Calculated properties

tetragonal Bi1 Li1 O2 (space group P4mm, no. 99) by GW (G0W0 from PBE) -> calculated lowest direct bandgap 2.225 eV
trigonal Be1 S2 Zn1 (space group P3m1, no. 156) by HSE06@PBE -> calculated lowest direct bandgap 4.281 eV
InGa2Al3N6 (space group Cm) by HSE06@PBE -> calculated lowest direct bandgap 3.240 eV
orthorhombic O6 Pb2 Sn1 Ti1 (space group Pmm2, no. 25) by DFT-HSE06 -> calculated lowest direct bandgap 3.077 eV
Mo1 O8 V2, isolated sheet, +1% uniaxial strain along the shortest lattice vector, other dimensions fixed by rSCAN -> calculated lowest direct bandgap 2.080 eV
cubic BAs (space group F-43m) by DFT-r2SCAN -> calculated lowest direct bandgap 3.439 eV [experiment: smallest direct gap 4.12 eV (298 K, ellipsometry)]
monoclinic ordered In0.5Ga1.5O3 (space group Cm, no. 8), +4.5% (001) biaxial strain by PBE+D3(BJ) -> calculated lowest direct bandgap 0.928 eV [experiment: In0.5Ga1.5O3 (alloy, monoclinic beta-Ga2O3 type (dominant), C2/m): band gap 4.55 eV (film)]
α-Li2O by HSE06@PBE -> calculated lowest direct bandgap 7.206 eV
rhombohedral Cl1 O3 Rb1 (space group R3m, no. 160) by GW (G0W0 from PBE) (remark: doubtful: the step to a band edge, which was taken from another method's bands, may not hold here) -> calculated lowest direct bandgap 8.640 eV
zinc-blende BP (space group F-43m, no. 216) by PBE+D3(BJ) -> calculated lowest direct bandgap 3.433 eV [experiment: BP (F-43m): smallest direct gap 4.25 eV (film, photo- and electroreflectance)]
orthorhombic Hg3 Mg3 Se8 Zn2 (space group Cmm2, no. 35), using the Cd3Hg3Zn2Se8 cell parameters by DFT-HSE06 -> calculated lowest direct bandgap 1.492 eV
Zn2SSe (space group R3m) by GW (G0W0 from PBE) -> calculated lowest direct bandgap 2.608 eV